* Pd$_2$HfGe$_2$ (palladium hafnium germanide) in I4/mmm, tetragonal: PET-OMat-S (machine-learned potential) (remark: without LO-TO splitting) maximum zone-center phonon frequency (no LO-TO splitting) 306 cm⁻¹
* LaNiAs (lanthanum nickel arsenide) in I4$_1$md, tetragonal: r2SCAN meta-GGA mean atomic volume 21 Å³/atom
* SnSc4Te7 in P-3m1: HISS calculated electronic band gap 0.8 eV
* Cu2MnSiS3Te in Cm: r²SCAN+rVV10 (remark: not the ground state) magnetic moment per atom 0.6 Bohr magnetons per atom
* Al$_3$InAsSb$_3$ in Cm, monoclinic, +1% biaxial strain in the (001) plane: r²SCAN+D4 E(ε) − E(0) 1.793 meV/atom, ⟨σ$_∥$⟩ (tension positive) 0.996 GPa
* SrCaF$_4$ (strontium calcium fluoride) in P4/mmm, tetragonal: HSE06 hybrid DFT calculated E$_g$ (direct) 9.053 eV
* zinc indium selenide in P$\bar{4}$2m, tetragonal, +1% biaxial strain in the (001) plane: HSE06 hybrid DFT calculated E$_g$ (direct) 1.779 eV, E(ε) − E(0) 0.935 meV/atom, ⟨σ$_∥$⟩ (tension positive) 0.528 GPa; vs experiment: unstrained ZnIn2Se4 (phase not stated): smallest direct gap 2.0 eV
* HfSeTe in P3m1, trigonal, at 3 GPa: HSE06+D3(BJ) density of electronic states g(E) within roughly 0.2 eV on either side of the Fermi level 0.175 states/eV per atom
* intermetallic ScZrIn in P6$_3$/mmc, hexagonal: DFT (PBEsol) (ρλ)_ab 18.45 10⁻¹⁶ Ω m², (ρλ)_c 6.385 10⁻¹⁶ Ω m², Voigt-Reuss-Hill Poisson ratio ν$_{VRH}$ 0.283, polycrystalline P-wave velocity 4.844 km s⁻¹, isotropic aggregate V$_S$ 2.664 km s⁻¹, Debye temperature from elastic constants 316.7 K
* Cu2CdGeS2Te2 in Fmm2: SevenNet-l3i5 (machine-learned potential) lowest ω$_{opt}$(Γ) (< 0 if imaginary) 40.65 cm⁻¹
* VWSiGe$_3$ in Amm2, orthorhombic: LAK formation energy 0.0 eV atom⁻¹
* wurtzite zinc oxide: HSE06 hybrid DFT mean atomic volume 12 Å³/atom; vs experiment: volume 11.80 Å³/atom (diffraction)
* aluminum monoxycarbide in R$\bar{3}$m, rhombohedral: DFT (PBEsol) (remark: doubtful) direction-averaged optical dielectric constant 6.073, lattice thermal conductivity at 300 K, averaged over x, y and z 15.19 W m-1 K-1, lattice thermal conductivity perpendicular to the c axis at 300 K 15.89 W m-1 K-1, lattice contribution to the c-axis thermal conductivity at 300 K 13.80 W m-1 K-1, directionally averaged lattice thermal conductivity at 300 K without isotope scattering 15.21 W m-1 K-1, zero-frequency electronic refractive index (directional average) 2.464; vs experiment: Al2CO (hexagonal, P63mc): refractive index 2.16 (at 589 nm, along c)
* ScZrTaO6 in P42nm: r²SCAN+rVV10 mean atomic volume 12 Å³/atom
* magnesium telluride in Fm$\bar{3}$m, cubic, at 2 GPa: QSGW calculated electronic band gap 1.7 eV; vs experiment: MgTe (phase not stated) at ambient pressure: band gap 3.5 eV (approximate value)
* AlNa$_3$AsP in C2/m, monoclinic: PET-OMAD-S+D3(BJ) (machine-learned potential) (remark: doubtful: it relaxed to a cell whose proportions differ from the given one's by over 8%) isotropic aggregate V$_S$ 2.492 km s⁻¹, Debye temperature from elastic constants 298.3 K